Simulation summary

HgBrCl [Pnma, No. 62]
functional: HSE06
calculated E_gap: 3.64 eV

Bi₂TeSe₂ [Pnma, No. 62]
functional: r2SCAN+rVV10
calculated E_gap: 0.98 eV
measured: Bi2TeSe2 (alloy, R-3m): band gap 0.25 eV (ARPES at 10-80 K)

Na3AgC4 [R-3m]
functional: r2SCAN
calculated E_gap: 3.00 eV

Tl₃NbTe₄ [I-43m, No. 217]
functional: HSE06 with spin-orbit coupling
calculated E_gap: 1.54 eV

RaPoF6 [R-3m]
functional: r2SCAN
calculated E_gap: 5.18 eV

Sr₄Sb₃ [I-43d, No. 220]
functional: r2SCAN
calculated E_gap: 0.00 eV

CuAu₃S₂ [C2/c, No. 15]
functional: DD-r2SCANH with spin-orbit coupling
calculated E_gap: 2.63 eV

nickel monoboride [P6₃/mmc, No. 194]
functional: PBE
calculated E_gap: 0.00 eV
measured: NiB (Cmcm): band gap 0 eV (metallic, no gap)

TlCrSe₂ [P6₃/mmc, No. 194]
functional: BEEF-vdW
calculated E_gap: 0.00 eV

U2SbN2 [I4/mmm]
functional: HSE06
calculated E_gap: 0.00 eV

Zn₃MnSe₄ [P-43m, No. 215]
functional: r2SCAN+rVV10
calculated E_gap: 1.84 eV

LaPtGe2 [Cmcm]
functional: r2SCAN
calculated E_gap: 0.00 eV